[PET-OMat-S (machine-learned potential)] hcp La in #194, (0001)-plane biaxial strain: +0.8%: volume = 38 Å³/atom; vs experiment: unstrained La (Fm-3m): volume = 37.03 Å³/atom (diffraction)
[CHGNet 0.3.0 (machine-learned potential)] TaGaPb2N4 in #99, at 3 gigapascals: volume = 15 Å³/atom
[PET-OMat-S (machine-learned potential)] NbScC2 in #166, (11-20)-plane biaxial strain: -3%: volume = 11 Å³/atom
[PBEsol] ordered Si0.5Sn0.5 in #160: volume = 27 Å³/atom
[PET-OMat-S (machine-learned potential)] Ni3PdGe4 in #6: volume = 14 Å³/atom
[r2SCAN] Th5Sb3 in #193: volume = 31 Å³/atom
[PBEsol] ordered Si2.5Ge0.5C2 in #8: volume = 12 Å³/atom
[PET-OMAD-S+D3(BJ) (machine-learned potential)] AlGaNP in #156, (0001)-plane biaxial strain: +2%: volume = 15 Å³/atom
[MACE-MPA-0+D3(BJ) (machine-learned potential)] Sc4ZnCdO8 in #216: volume = 13 Å³/atom
[PBEsol] ordered Mg0.2Zn0.8O in #156, uniaxial strain ε = +1% along [1-100]: volume = 12 Å³/atom
[PBE] TiZrHf2N4 in #8: volume = 11 Å³/atom
[SevenNet-l3i5 (machine-learned potential)] ZrMoN2 in P-3m1, P-3m1 order with 62% unlike pairs: volume = 11 Å³/atom
[Vashishta (force field)] SiO2 in Fd-3m, -2.4% uniaxial strain along [001]: volume = 17 Å³/atom; vs experiment: unstrained SiO2 (Fd-3m): volume = 15.04 Å³/atom (diffraction)
[SCAN] delta′-NbN: volume = 11 Å³/atom; vs experiment: volume = 10.55 Å³/atom (diffraction)
[PBE] ordered Sn0.5Ge0.5 in #119, (110)-plane biaxial strain: +0.5%: volume = 24 Å³/atom
[PET-MAD-S 1.6 (machine-learned potential)] Ge3Si in R3m: volume = 22 Å³/atom
[PET-OMat-S (machine-learned potential)] GaInAsSb in #160: volume = 30 Å³/atom
[MACE-MPA-0+D3(BJ) (machine-learned potential)] tetragonal TiBaO3: volume = 13 Å³/atom; vs experiment: volume = 12.86 Å³/atom (diffraction)
[PBEsol] Al4NiPt3 in #146: volume = 14 Å³/atom
[PBE] SnGeBiSb3Te8 in Pm: volume = 32 Å³/atom
[PBE] Al3GaSc2N6 in #12: volume = 10 Å³/atom
[AM05] B2 MgAg in Pm-3m: volume = 18 Å³/atom; vs experiment: volume = 17.64 Å³/atom (diffraction)
[PBEsol] VNbO4 in P21/c: volume = 11 Å³/atom
[PBE] Ir9Cr3Tm2As7 in #174: volume = 16 Å³/atom
[PBEsol] Bi3Sb in #6: volume = 33 Å³/atom
[PBE] TiSnBa2O6 in #123: volume = 14 Å³/atom
[PBE] Cu3Co in #187: volume = 12 Å³/atom
[GFN1-xTB (tight binding)] AlGa3In4N8 in #6, (001)-plane biaxial strain: +1%: volume = 15 Å³/atom
[LDA] WTi2VSe8 in Cmm2: volume = 21 Å³/atom
[r2SCAN+rVV10] half-Heusler PdScSb, (110)-plane biaxial strain: +2.25%: volume = 22 Å³/atom
[PBEsol] η-Sn4Au in #68, (001)-plane biaxial strain: -0.5%: volume = 25 Å³/atom; vs experiment: unstrained Sn4Au (Aea2): volume = 24.84 Å³/atom (diffraction)
[PBE] MoKAsCl2 in #187: volume = 28 Å³/atom